Compound & Symmetry & System & Functional & Remark & Result & experimental value \\
\hline
H4Pb2CuO4Br2 & P4mm & - & DFT (PBEsol) & - & largest spin moment on one atom 0.595 μB; median energy of the optical transitions 6.140 eV & - \\
LiErS2 & R-3m & - & HSE06 hybrid DFT & - & largest spin moment on one atom 2.965 μB & - \\
CdCrRh4Ga2 & P4/mmm & - & HSE06 hybrid DFT & - & largest spin moment on one atom 3.157 μB & - \\
Cu2SnSiCl12 & P-1 & - & LDA+U & - & largest spin moment on one atom 0.488 μB & - \\
UWB4 & Cmmm & +3% biaxial strain in the (001) plane, other dimensions held & DFT (PBEsol) & doubtful & largest spin moment on one atom 0.841 μB & - \\
C10H14FeN4O12 & P-1 & at 8 GPa & DFT-LDA & - & largest spin moment on one atom 3.599 μB & - \\
Ba2GaFe3O8 & P3 & - & HISS & not the ground state & largest spin moment on one atom 4.023 μB & - \\
PbMn2F6 & P-31m & spins alternating (0001) planes & SCAN+rVV10 & - & largest spin moment on one atom 4.596 μB; energy relative to the ferromagnetic start -0.92 meV per Mn atom & - \\
Cr2Ge4SeTe5 & C2/m & - & HSE06 hybrid DFT & - & largest spin moment on one atom 3.877 μB & - \\
Ti2Cu3 & I4/mmm & - & HISS & doubtful: the k-mesh, or the interpolation on it, may be too coarse & largest spin moment on one atom 0.796 μB & - \\
CoAg7 & I4/mmm & - & DFT (PBEsol) & - & largest spin moment on one atom 1.682 μB & - \\
molysite (iron(III) chloride) & - & - & DFT-LDA & not the ground state & largest spin moment on one atom 3.914 μB & ordered moment 4.3 μB (for Fe, at 4.2 K, by neutron diffraction) \\
C14H10Br4FeS9 & P-1 & at 2 GPa & r²SCAN0 & - & largest spin moment on one atom 4.077 μB & - \\
CuCr5Se8 & F-43m & -1.2% biaxial strain in the (001) plane & HSE06 hybrid DFT & - & largest spin moment on one atom 3.540 μB & - \\
LiCr11O17 & R3m & - & PBE+U & - & largest spin moment on one atom 3.390 μB & - \\
Rb2LiCrI6 & P-3m1 & -0.75% biaxial strain in the (0001) plane & r2SCAN meta-GGA & - & largest spin moment on one atom 2.913 μB & - \\